[r2SCAN meta-GGA] strontium copper arsenide SrCu4As2 (No. 166), -1% biaxial strain in the (0001) plane: atomic volume = 16.6 Å^3/atom; vs lab value: unstrained SrCu4As2 (R-3m): volume = 17.08 Å³/atom (diffraction)
[r2SCAN meta-GGA] InAgSi2O6 (I-42m), at 12 GPa: atomic volume = 8.8 Å^3/atom